DFT results

| compound | space group | method | remark | result | experimental value |
|---|---|---|---|---|---|
| Ni3O24P6Sb2Ti | No. 146 | HSE06 | - | max abs(m) in Ni atomic spheres 1.74 Bohr magnetons | - |
| ClCrO8S2 | No. 12 | HSE06 | - | max abs(m) in Cr atomic spheres 2.15 Bohr magnetons; max abs(m) in Cl atomic spheres 1.08 Bohr magnetons; max abs(m) in O atomic spheres 0.10 Bohr magnetons | - |
| Cs3F6Fe | No. 225 | HSE06 | - | max abs(m) in Fe atomic spheres 4.13 Bohr magnetons | - |
| GaIrO4 | P21/c | HSE06 | - | max abs(m) in Ir atomic spheres 0.75 Bohr magnetons; max abs(m) in O atomic spheres 0.15 Bohr magnetons | - |
| Br3O2Sr2 | No. 12 | HSE06 | - | max abs(m) in O atomic spheres 0.32 Bohr magnetons | - |
| CsPtS2 | No. 63 | HSE06 | - | max abs(m) in Pt atomic spheres 0.27 Bohr magnetons; max abs(m) in S atomic spheres 0.21 Bohr magnetons | - |
| Fe3H10NO14S2 | No. 5 | HSE06 | - | max abs(m) in Fe atomic spheres 4.07 Bohr magnetons | - |
| NiO15V9 | No. 2 | HSE06 | - | max abs(m) in Ni atomic spheres 1.66 Bohr magnetons; max abs(m) in V atomic spheres 1.52 Bohr magnetons | - |
| Ce2O9Se3 | No. 62 | HSE06 | - | max abs(m) in Ce atomic spheres 0.95 Bohr magnetons | - |
| CdF6Tl2V | No. 225 | HSE06 | - | max abs(m) in V atomic spheres 2.28 Bohr magnetons | - |
| Co3Rh4O12 | Im-3 | HSE06 | - | max abs(m) in Co atomic spheres 1.76 Bohr magnetons; max abs(m) in Rh atomic spheres 0.39 Bohr magnetons; max abs(m) in O atomic spheres 0.11 Bohr magnetons | - |
| Mn6O12Sr | No. 12 | HSE06 | - | max abs(m) in Mn atomic spheres 3.27 Bohr magnetons | - |
| FrRu2O8 | R-3m | HSE06 | - | max abs(m) in Ru atomic spheres 0.20 Bohr magnetons | - |
| kusachiite (Bi2CuO4) | - | HSE06 | - | max abs(m) in Cu atomic spheres 0.70 Bohr magnetons | ordered moment = 0.85 μB (for Cu, by neutron diffraction) |
| MgNi2Cl6 | C2/m | HSE06 | - | max abs(m) in Ni atomic spheres 1.68 Bohr magnetons; max abs(m) in Cl atomic spheres 0.14 Bohr magnetons | - |
| Cl12Cs4Mn3Sn | No. 229 | HSE06 | - | max abs(m) in Mn atomic spheres 4.44 Bohr magnetons | - |
| cubic perovskite CsF3V | - | HSE06 | - | max abs(m) in V atomic spheres 2.33 Bohr magnetons | - |
| MnGeF6 | Fm-3m | HSE06 | - | max abs(m) in Mn atomic spheres 4.29 Bohr magnetons | - |
| Ni3O8 | No. 148 | HSE06 | - | max abs(m) in Ni atomic spheres 1.73 Bohr magnetons; max abs(m) in O atomic spheres 0.23 Bohr magnetons | - |
| C12H38CuN16O12 | No. 2 | HSE06 | - | max abs(m) in Cu atomic spheres 0.67 Bohr magnetons | - |
| Ni2O12S3 | No. 148 | HSE06 | - | max abs(m) in Ni atomic spheres 1.80 Bohr magnetons; max abs(m) in O atomic spheres 0.17 Bohr magnetons | - |
| CoCu2HoO7Ra2 | No. 47 | HSE06 | 4f moments left out | max abs(m) in Co atomic spheres 1.69 Bohr magnetons; max abs(m) in Cu atomic spheres 0.67 Bohr magnetons | - |
| BaCl6LiV | No. 149 | HSE06 | - | max abs(m) in V atomic spheres 1.76 Bohr magnetons | - |
| FeIrLi3O5 | No. 2 | HSE06 | - | max abs(m) in Fe atomic spheres 3.96 Bohr magnetons; max abs(m) in O atomic spheres 0.17 Bohr magnetons | - |